triclinic PtAgF<sub>6</sub> (P-1) by DFT (r2SCAN) -> density ρ 6.35 g cm⁻³, energy relative to competing phases -80 meV atom⁻¹, cohesive energy (E<sub>coh</sub>) 3.21 eV per atom
rhombohedral WSr<sub>2</sub>BaO<sub>6</sub> (R3) by PBE0 -> computed direct gap E<sub>g</sub>^dir 5.40 eV, density ρ 6.40 g cm⁻³, energy relative to competing phases 15 meV atom⁻¹
orthorhombic FeGdB<sub>4</sub> (Pbam) by DFT (r2SCAN) (remark: the magnetic order is undecided) -> largest site-resolved magnetic moment 6.96 μ_B, saturation magnetisation μ_0M_s 1.09 T, magnitude of the spin polarization at the Fermi level 21 %, energy of the lowest non-ferromagnetic order relative to the ferromagnetic state -28 meV per magnetic atom
monoclinic Rb<sub>4</sub>CrO(CO<sub>3</sub>)<sub>2</sub>(HCO<sub>3</sub>) (Pm) by r²SCAN+U -> largest site-resolved magnetic moment 2.24 μ_B, saturation magnetisation μ_0M_s 0.00 T, energy of the lowest non-ferromagnetic order relative to the ferromagnetic state -131.6 meV per magnetic atom
orthorhombic Pd<sub>3</sub>Ni<sub>2</sub>Na<sub>2</sub>S<sub>6</sub> (Immm) by r²SCAN+rVV10 -> volume per atom 17.3 Å³ per atom
EuGaGe (P-3m1) by DFT (r2SCAN) -> largest site-resolved magnetic moment 6.80 μ_B, saturation magnetisation μ_0M_s 0.00 T, magnitude of the spin polarization at the Fermi level 0.0 %, energy of the lowest non-ferromagnetic order relative to the ferromagnetic state -12 meV per magnetic atom
GdNi4Sn (F-43m) by DFT (r2SCAN) -> magnetic moment 0.00 μB/atom
post-perovskite Fe2O3 (Cmcm) by r²SCAN+U -> volume per atom 9.6 Å³ per atom [observed: Fe2O3 (R-3c): volume 10.04 Å³/atom (diffraction)]
orthorhombic SnAs<sub>2</sub>S (Pmn2<sub>1</sub>) by hybrid DFT (HSE06) -> computed energy gap 0.85 eV
hexagonal FeCsI<sub>3</sub> (P6<sub>3</sub>/mmc) by r²SCAN+rVV10 -> magnetic moment 0.00 μB/atom
Ba2Mn3P2O2 (I4/mmm) by r²SCAN+rVV10 -> largest site-resolved magnetic moment 3.84 μ_B, saturation magnetisation μ_0M_s 0.00 T, magnitude of the spin polarization at the Fermi level 0.0 %, energy of the lowest non-ferromagnetic order relative to the ferromagnetic state -342 meV per magnetic atom
rhombohedral ThNH (R-3m) by r²SCANh -> computed direct gap E<sub>g</sub>^dir 2.81 eV, density ρ 9.00 g cm⁻³, energy relative to competing phases 20 meV atom⁻¹
orthorhombic zinc(II) oxide (Pnma) by DFT (PBE) -> ΔH<sub>f</sub> -1.36 eV per atom [observed: ZnO (P63mc): formation enthalpy -348 kJ/mol (298 K)]
monoclinic W<sub>3</sub>HfO<sub>8</sub> (Pm), spin-restricted by DFT (r2SCAN) -> ΔH<sub>f</sub> -2.47 eV per atom
trigonal InMg<sub>3</sub>NaTe<sub>5</sub> (P3m1) by r²SCAN+rVV10 -> volume per atom 31.9 Å³ per atom
tetragonal VFeK<sub>2</sub>O<sub>4</sub> (I-4) by r²SCAN+U -> ΔH<sub>f</sub> -1.99 eV per atom